Calculated properties

At the PBEsol level, CdPbTe$_{2}$ [#166] (remark: without LO-TO splitting) shows an ω$_{max}$(Γ) of 112 cm^-1.
In experiments on ZnS (F-43m), the Young's modulus is 74.5 GPa (Cleartran grade). In experiments on ZnS (sphalerite, F-43m), the shear modulus is 31.5 GPa (298 K, isotropic average). According to PBE, 4H-ZnS (initially P63mc, polymorph 1) has an isotropic shear modulus μ (Hill approximation) of 33.02 GPa, a Hill Young's modulus E$_{H}$ of 85.69 GPa, a stiffness matrix element C11 of 117.5 GPa, a stiffness matrix element C12 of 52.93 GPa and a stiffness matrix element C13 of 39.76 GPa.
At the PBE level, CoPd3Si4 [P4mm] shows a volume per atom of 13.7 A^3/atom.
At the PBEsol level, gamma-Si3N4 [Fd-3m] (+1.6% biaxial strain in the (001) plane, other dimensions held) (remark: doubtful) shows an E(ε) − E(0) of 9.144 meV per atom.
According to r2SCAN, VMoS$_{4}$ [#187] has an electronic DOS in a window of about ±0.2 eV centered on the Fermi energy of 0.136 states/eV per atom, a spin polarization near the Fermi level of -52.94 % and a largest atomic spin magnetic moment of 0.921 μB.
Measurements on unstrained MgBr2 (P-3m1) find a band gap of 8.2 eV. At the WC level, CdI2-type MgBr$_{2}$ (+1% (0001) biaxial strain) shows a computed energy band gap of 4.12 eV.
When GaN (P63mc) is measured, the formation enthalpy is -160 kJ/mol. At the PET-OMat-S (machine-learned potential) level, zinc-blende GaN [F-43m] shows a heat of formation of -0.52 eV atom⁻¹.
At the rev-vdW-DF2 level, GeReSe4 [P3m1] (at 0.5 GPa) shows a volume per atom of 21.4 A^3/atom.
At the PBEsol level, NiPtFe$_{2}$ [#65] shows a heat of formation of -0.11 eV atom⁻¹.
In experiments on FeSrO3 (Pm-3m), the ordered moment is 2.7 μB (cubic perovskite, for Fe, spiral order, near-stoichiometric oxygen). According to LDA, cubic perovskite FeSrO$_{3}$ [#221] has an electronic DOS in a window of about ±0.2 eV centered on the Fermi energy of 0.224 states/eV per atom, a spin polarization near the Fermi level of -31.69 % and a largest atomic spin magnetic moment of 2.551 μB.
At the PET-OMat-S (machine-learned potential) level, Mo$_{5}$TaN$_{6}$ [#8] shows a volume per atom of 10.3 A^3/atom.
According to PBE+D3(BJ), Sc2OSeTe [R3m] has a volume per atom of 19.1 A^3/atom.
In experiments on AlLaH6 (R-3m), a = 6.514, c = 6.327 Å (synchrotron powder XRD). According to PBEsol, AlLaH$_{6}$ [#166] has an a-axis length of 6.435 angstrom, a cell length c of 6.248 angstrom, a density of 3.823 g/cm3, a mean NN distance of 1.817 angstrom, a minimum first-shell coordination distance d$_{min}$ of La of 2.389 angstrom and a longest La bond length in the first coordination shell of 2.406 angstrom.
Measurements on unstrained Cu2O (Pn-3m) find a band gap of 2.0 eV (0 K). According to GW (G₀W₀@PBE), cuprite Cu$_{2}$O (+2.4% (001) biaxial strain) has a computed minimum direct band gap of 0.917 eV.
According to PBEsol, HfCsF$_{3}$ [#221] has a frequency of the lowest Γ-point optical mode (negative values denote imaginary frequencies) of 65.57 cm^-1.
According to PET-OMAD-S (machine-learned potential), AlB$_{2}$N$_{2}$P [#156] has an incompressibility of 208 GPa.